Computed values

HSEsol gives Ra2TeF2 in I4/mmm, no. 139 a calculated widest gap in the density of states around EF of 3.267 eV and a calculated HOMO-LUMO gap of 3.267 eV.

In the lab, undoped BaTiO3 (tetragonal, P4mm) shows a band gap of 3.3 eV. r²SCAN0 gives a nickel dopant on a titanium site (Ni(Ti)) in barium titanate (BaTiO3) in Amm2, no. 38 (1 in 8) (remark: doubtful) a calculated widest gap in the density of states around EF of 2.961 eV.

Experiment gives undoped Zn2PN3 (Cmc21) a band gap of 3.7 eV (powder, diffuse reflectance). optPBE-vdW gives a selenium dopant on a phosphorus site (Se(P)) in Zn2PN3 in Cmc21, no. 36 (1 in 6) (remark: doubtful) a calculated widest gap in the density of states around EF of 1.218 eV.

DFT-HSE06 predicts that Cl substituting for Se in a sheet of HfSe2 (1 in 32) (remark: doubtful: the k-mesh, or the interpolation on it, may be too coarse) has a calculated widest gap in the density of states around EF of 1.369 eV.